Computed values

NaSnIBr2 in P4/mmm, No. 123; DFT (PBE) (remark: doubtful: the gap is so narrow that the bands may be inverted); orientationally averaged effective hole mass (harmonic average): 0.039 m0
rock-salt PbTe, at a pressure of 0.5 GPa; GFN1-xTB (tight binding); cell volume per atom: 30.1 A^3/atom; vs observed: PbTe (Fm-3m) at ambient pressure: volume = 33.61 Å³/atom (298 K, diffraction)
ordered W0.5Mo0.5Se0.25Te1.75 in P3m1, No. 156; rVV10; theoretical energy gap: 0.54 eV
Fe2RhCoAl4 intermetallic in P4/mmm, No. 123; SevenNet-l3i5 (machine-learned potential); cell volume per atom: 12.3 A^3/atom
RbVFeO6 (rubidium vanadium iron oxide) in Imma, No. 74; PET-OMat-S (machine-learned potential); VRH shear modulus G: 59.71 GPa; E_VRH: 144.9 GPa; νH: 0.213; aggregate compressional wave velocity VP: 6.493 km s⁻¹; transverse elastic wave velocity in the polycrystal: 3.920 km s⁻¹; Debye temperature from elastic constants: 539.4 K
NaTlSb2Se4 in C2/m, No. 12, uniaxially strained by -1% along [001]; DFT (PBEsol); cell parameter a: 14.53 Å; lattice parameter b: 4.137 Å; lattice parameter c: 7.136 Å; density ρ: 6.174 g/cm3; average nearest-neighbour interatomic distance: 2.865 Å; minimum distance from Na to its nearest neighbors: 3.020 Å
rock-salt RbBr, under biaxial strain of +3% in the (110) plane; PBE0@PBE; theoretical energy gap: 5.92 eV; vs observed: unstrained RbBr (NaCl structure, Fm-3m): band gap = 7.2 eV
Te2PbO6 in P2_1/c, No. 14; MACE-MPA-0 (machine-learned potential) (remark: doubtful: it relaxed to a cell whose proportions differ from the given one's by over 8%); formation energy per atom: -1.13 eV per atom
Sn2Cd3Se4Te in I4mm, No. 107; PET-MAD-S 1.6 (machine-learned potential); cell volume per atom: 25.8 A^3/atom
Cr3CBi in Cmcm, No. 63; DFT (PBE); highest spin moment of any atom: 1.740 Bohr magnetons
SrCa2CO in P3m1, No. 156; SevenNet-l3i5 (machine-learned potential); cell volume per atom: 27.0 A^3/atom
ordered Ga0.25Al0.75N in P3m1, No. 156, under biaxial strain of +1.5% in the (0001) plane; PW91; CBM effective mass: 0.25 m0
WHfSTe3 in P3m1, No. 156; rev-vdW-DF2; density ρ: 8.408 g/cm3; average nearest-neighbour interatomic distance: 2.701 Å; cell parameter a: 3.605 Å; lattice parameter c: 13.64 Å; mean distance d_avg of the 6 nearest atoms from the Hf site: 2.715 Å
ZnWO4 (zinc tungsten oxide), 2D form, ε_biax = -1% in plane; DFT (PBEsol); valence band maximum below the vacuum level: 7.66 eV
Ta2Nb2CN3 in P3m1, +1.5% biaxial strain in the (0001) plane; DFT (PBEsol); theoretical energy gap: 0.00 eV
Al3Te2S in P-3m1; SevenNet-l3i5 (machine-learned potential) (remark: without LO-TO splitting); highest Γ-point phonon frequency: 254 cm⁻¹
SrSbBr in Fmmm, No. 69; revPBE+D3(BJ); DOS within ~0.2 eV of EF: 0.511 states/eV per atom
Zr5CN4 in R-3m, No. 166, at a pressure of 2 GPa; DFT (PBEsol); cell parameter a: 3.234 Å; lattice parameter c: 39.49 Å; density ρ: 7.302 g/cm3; average nearest-neighbour interatomic distance: 2.276 Å; minimum distance from N to its nearest neighbors: 2.269 Å; maximum first-shell N–neighbour separation r_max: 2.314 Å
GaAl2PAs2 in I-4m2, No. 119; DFT (PBE); CBM effective mass: 0.12 m0
CdCuO2 (cadmium copper oxide) in P-4m2, No. 115; DFT (PBEsol); elastic tensor component C13: 80.64 GPa; elastic tensor component C33: 112.9 GPa; elastic tensor component C44: 15.09 GPa; νH: 0.390; aggregate compressional wave velocity VP: 4.832 km s⁻¹; transverse elastic wave velocity in the polycrystal: 2.050 km s⁻¹
Zr4CN3 in Pmmm; DFT (PBEsol); formation energy per atom: -1.74 eV per atom
cubic InP in F-43m, No. 216, under biaxial strain of +1.5% in the (001) plane; RPBE; frequency of the lowest Γ-point optical mode (negative values denote imaginary frequencies): 267.4 cm⁻¹
TiAl3O6 (titanium aluminum oxide) in R3, No. 146, biaxially strained by +2.25% in the (0001) plane, cell otherwise fixed; MACE-MPA-0 (machine-learned potential); strain energy per atom: 15.73 meV atom⁻¹; direction-averaged in-plane stress σip (positive for tension): 11.61 GPa
ordered InSe0.625S0.375 in P3m1, No. 156; MACE-MPA-0+D3(BJ) (machine-learned potential); frequency of the lowest Γ-point optical mode (negative values denote imaginary frequencies): 13.03 cm⁻¹
Ga2SiTe in P3m1, No. 156, under biaxial strain of +1% in the (0001) plane; PET-OMat-S+D3(BJ) (machine-learned potential); frequency of the lowest Γ-point optical mode (negative values denote imaginary frequencies): 45.70 cm⁻¹
M'-type YTaO4; DFT-LDA (remark: doubtful: it includes the strain energy of another functional's geometry); relative total energy (P-4m2 phase taken as zero): -191.2 meV atom⁻¹
HfSnZr2Te8 (hafnium tin zirconium telluride), 2D form; AM05; formation energy per atom: -0.63 eV per atom
ordered GaP0.5As0.5 in P3m1, No. 156; PBE+D3(BJ); frequency of the lowest Γ-point optical mode (negative values denote imaginary frequencies): 61.60 cm⁻¹
IrPt2 intermetallic in Immm, No. 71, under biaxial strain of +3% in the (001) plane; WC (remark: doubtful: the average over energy may be far from the value at the Fermi level itself, and can even change the other way); DOS within ~0.2 eV of EF: 1.774 states/eV per atom
MgZn2O3 (magnesium zinc oxide) in P3m1, No. 156, under biaxial strain of +3% in the (0001) plane; GLLB-SC; theoretical energy gap: 3.05 eV; vs observed: MgZn2O3 (alloy, P63mc): band gap = 3.99 eV (film, optical transmission)
V5MnO9F3 in Amm2, No. 38; PBE+U; cell volume per atom: 11.4 A^3/atom
BiRuO3 (bismuth ruthenium oxide) in R3m, No. 160; DFT (PBE); DOS within ~0.2 eV of EF: 0.503 states/eV per atom; highest spin moment of any atom: 0.693 Bohr magnetons